DFT results

Crystal & Symmetry & Case & Theory & Remark & Result & observed \\
\hline
SiSn & P63mc, no. 186 & (0001)-plane biaxial strain: +1% & LDA & - & calculated bandgap energy 0.15 eV & - \\
Sc2Ru3Pt & R-3m & - & PBEsol & - & bulk modulus B0 207 GPa & - \\
YZr2N3 & I4/mmm, no. 139 & (001)-plane biaxial strain: -1% & MS-B86bl & - & average DOS within approximately ±0.2 eV of the Fermi level 0.255 states/eV per atom; strain energy Es 4.635 meV/atom; mean in-plane normal stress in the tension-positive convention -5.398 GPa & - \\
Hf2TeSe3 & Cm & - & HSE06+D3(BJ) & doubtful: it includes the strain energy of another functional's geometry & E_f -1.37 eV/atom & - \\
ZnSc2In & Pmmm, no. 47 & - & PBEsol & - & bulk resistivity at room temperature 27.1 micro-ohm cm & - \\
ZrWSe4 & P2/m, no. 10 & - & rVV10 & - & average DOS within approximately ±0.2 eV of the Fermi level 0.581 states/eV per atom; Hill shear modulus 26.34 GPa; E_VRH 65.07 GPa; Hill-averaged Poisson ratio 0.235 & - \\
MgHgS2 & R-3m, no. 166 & (0001)-plane biaxial strain: +0.5% & DD-RSH-CAM & - & calculated minimum vertical band gap 3.499 eV & - \\
Nd3BaN & Pm-3m & - & AM05+U+SOC & - & average DOS within approximately ±0.2 eV of the Fermi level 0.984 states/eV per atom; max. atomic spin moment ms 2.904 μB; largest single-atom μ_orb (magnitude) 3.074 μB & - \\
Zr6PtZn & Pm-3, no. 200 & - & r2SCAN & - & D_calc 8.213 g/cm³; average nearest-neighbor distance 2.784 Å; lattice parameter a 5.466 Å; average Zn-site bond length (12 nearest neighbors) 3.065 Å & - \\
ZnHg3Se2STe & Pm, no. 6 & - & HSE06 & - & volume 28.2 A^3/atom & - \\
Cd3S2Se & R3m, no. 160 & - & PBEsol & - & volume 25.8 A^3/atom & - \\
stannite-type Cu2CdSnSe4 & - & (100)-plane biaxial strain: -1.2% & PBEsol & - & calculated bandgap energy 0.00 eV & unstrained Cu2CdSnSe4 (stannite, I-42m): band gap 0.94 eV (direct) \\
Hg2BrI & P42cm, no. 101 & - & MS-B86bl & - & calculated bandgap energy 0.00 eV & - \\
Ru3Zn & Pmmm & - & r2SCAN & doubtful: two programs disagree under PBEsol & D_calc 11.35 g/cm³ & - \\
Zn4S3Se & Pmm2, no. 25 & - & r2SCAN & - & volume 20.3 A^3/atom & - \\
Sn3Si6C & Imm2, no. 44 & - & OFR2 & - & volume 21.5 A^3/atom & - \\
Sn4S6TeSe & P3m1 & - & r²SCAN+D3(BJ) & - & direction-averaged hole mass mh (harmonic mean) 0.539 m_0; highest Γ-point phonon frequency of the simulation cell 321.9 cm-1; energy relative to the composition-weighted average of Sn2S3Se and Sn2S3Te in their P-3m1 forms 3.041 meV/atom & - \\
SrYCuSe3 & Cmcm, no. 63 & - & PET-OMat-S (machine-learned potential) & - & frequency of the lowest Γ-point optical mode (negative values denote imaginary frequencies) 49.16 cm-1 & - \\
rutile TiO2 & - & - & PBEsol & - & calculated bandgap energy 1.87 eV & band gap 3.03 eV (rutile) \\
AsO2 & C2/c, no. 15 & - & PBEsol & - & frequency of the lowest Γ-point optical mode (negative values denote imaginary frequencies) 83.01 cm-1; κl,avg (300 K) 7.506 W/(m K); orientation-averaged phonon thermal conductivity at room temperature for isotopically pure material 7.508 W/(m K) & - \\
HfS2 & R-3m & - & GW (G₀W₀@r²SCAN) & - & calculated bandgap energy 2.18 eV & HfS2 (P-3m1): band gap 2.02 eV (300 K, transmittance and thermoreflectance) \\
HfThBr8 & I-4m2, no. 119 & - & r²SCAN+D3(BJ)+SOC & - & calculated bandgap energy 2.71 eV & - \\
Cd2PdPtH8 & C2/m, no. 12 & - & HSE06 & - & E_f 0.03 eV/atom & - \\
TiGeO4 & Cmmm & - & DD-r²SCANH & - & calculated minimum vertical band gap 3.199 eV & - \\
LiCuGa2S4 & I-4 & - & HSEsol & - & calculated bandgap energy 3.00 eV & - \\
rhombohedral KNbO3 & R3m, no. 160 & (10-10)-plane biaxial strain: +0.5% & r2SCAN & - & frequency of the lowest Γ-point optical mode (negative values denote imaginary frequencies) 178.9 cm-1 & - \\
CuSiO3 & Pmma, no. 51 & (001)-plane biaxial strain: -0.5% & PBEsol+SOC & not the ground state & calculated bandgap energy 0.29 eV & unstrained CuSiO3 (dehydrated dioptase, R-3): band gap 3.52 eV (powder, 300 K, UV-VIS reflectance) \\
Rb3P & P63/mmc, no. 194 & - & PBEsol & - & volume 39.2 A^3/atom & - \\
TiRu2RhAl2 & Cmmm, no. 65 & - & HSE06 & - & average DOS within approximately ±0.2 eV of the Fermi level 0.240 states/eV per atom; Hill shear modulus 126.1 GPa; E_VRH 319.8 GPa; Hill-averaged Poisson ratio 0.268; longitudinal wave speed cL in a polycrystal 6.904 km/s; vt (polycrystal) 3.886 km/s & - \\
W2RuAl3 & P63/mmc, no. 194 & - & r2SCAN & - & average DOS within approximately ±0.4 eV of the Fermi level 0.454 states/eV per atom & - \\
SiAsS & P-1, no. 2 & uniaxial strain ε = +1.2% along [100] & HSE06+D3 & without LO-TO splitting & top zone-centre optical mode 557 cm-1 & - \\
WRuCo2 & I-4m2, no. 119 & - & PBEsol & - & magnetic moment 0.35 μB per atom & - \\